When rhombohedral PtNi3In4 (space group R3, #146) is calculated with WC (remark: doubtful: it includes the strain energy of another functional's geometry), the formation energy is -0.16 eV per atom.

When orthorhombic ZnSnO2 (space group Imma, #74) (at 6 GPa) is calculated with GGA-PBEsol, the volume is 14.5 Å³ per atom.

When cubic NbCoPb (space group F-43m, #216) (+4.5% biaxial strain in the (110) plane) is calculated with GGA-PBE, the energy relative to the unstrained cell is 44.68 meV/atom and the mean in-plane stress, positive in tension is 7.989 GPa.

Experiment gives GaN (P63mc) a volume of 11.52 Å³/atom (diffraction). When hexagonal GaN (space group P6_3/mmc, #194) is calculated with LDA, the volume is 9.4 Å³ per atom.

We ran PW91 on zeta-Mn2N (+1.2% uniaxial strain along [001]) and found that its magnetic moment is 1.28 μB per atom.

When tetragonal MnO2 (space group P4_2nm, #102) (+3% biaxial strain in the (001) plane) is calculated with PET-OMat-S (machine-learned potential), the energy relative to the unstrained cell is 16.89 meV/atom and the mean in-plane stress, positive in tension is 8.592 GPa.

We ran GGA-PBE on ScBiAl2O6 (space group R3) (-1.6% uniaxial strain along [0001]) and found that its electron effective mass is 0.60 electron masses.

We ran rev-vdW-DF2 on monoclinic Sn4SSeTe2 (space group Pm, #6) and found that its hole mass (harmonic mean over directions) is 0.182 m_e.

We ran GGA-PBEsol on orthorhombic PtPdSi2 (space group Pmn2_1, #31) (+2.4% uniaxial strain along [100]) and found that its volume is 14.8 Å³ per atom.

We ran GGA-PBE on monoclinic ScGa2AlSe6 (space group Cm, #8) (at 3 GPa) and found that its hole mass (harmonic mean over directions) is 0.442 m_e.

We ran r²SCAN on rhombohedral Au2CuSn3 (space group R-3c, #167) (at 3 GPa) and found that its volume is 21.0 Å³ per atom.

When orthorhombic IrNi5Cu2Al8 (space group Cmmm, #65) is calculated with GGA-PBE, the density of states within about 0.4 eV of the Fermi level is 0.361 states/eV per atom.

In the lab, unstrained AlN (P63mc) shows an electronic permittivity of 4.6. When wurtzite AlN (space group P63mc) (-1.6% biaxial strain in the (10-10) plane) is calculated with GGA-PBE, the lowest optical phonon at the zone centre (negative if imaginary) is 234.9 cm⁻¹ and the mean electronic relative permittivity is 4.521.

We ran PET-OMat-S (machine-learned potential) on rhombohedral Co3PdSi4 (space group R3, #146) (at 4 GPa) and found that its volume is 11.5 Å³ per atom.

When monoclinic Zr3TiN2 (space group Pm, #6) is calculated with GGA-PBEsol, the formation energy is -1.39 eV per atom.

When hexagonal Zr5Bi3P (space group P6_3/mcm, #193) is calculated with MACE-MPA-0 (machine-learned potential), the lowest optical phonon at the zone centre (negative if imaginary) is 65.26 cm⁻¹.

When W2PtAl5 (space group P4/mmm) is calculated with PW91 (remark: doubtful: it includes the strain energy of another functional's geometry), the formation energy is -0.15 eV per atom.

We ran r²SCAN on cubic KSrLaWO6 (space group F-43m, #216) (remark: doubtful) and found that its electron effective mass is 0.70 electron masses.

We ran GGA-PBEsol on cubic MgIn4P4O (space group P-43m, #215) and found that its density of states within about 0.2 eV of the Fermi level is 0.592 states/eV per atom.

When cubic CaSnO3 is calculated with CHGNet 0.3.0 (machine-learned potential) (remark: without LO-TO splitting), the highest zone-center phonon is 687 cm⁻¹.

We ran GGA-PBEsol on monoclinic Al5Co2MnPtNi (space group Pm, #6) (remark: doubtful) and found that its density of states within about 0.2 eV of the Fermi level is 0.487 states/eV per atom.

We ran r²SCAN on rhombohedral LiFe3Co2O8 (space group R3m, #160) and found that its largest spin moment on one atom is 4.010 μB.

We ran LDA on Al2PAs (space group P-4m2) and found that its elastic constant C33 is 119.0 GPa, its elastic constant C44 is 56.73 GPa, its Poisson's ratio (Hill average) is 0.268, its Vickers hardness (empirical estimate) is 6.612 GPa, its longitudinal speed of sound in a polycrystal is 6.676 km/s and its transverse speed of sound in a polycrystal is 3.757 km/s.

When In2GaAlN4 (space group Ama2) is calculated with GGA-PBEsol (remark: doubtful: it relaxed to a cell whose proportions differ from the given one's by over 8%), the energy relative to the I-4 order is 29.25 meV/atom.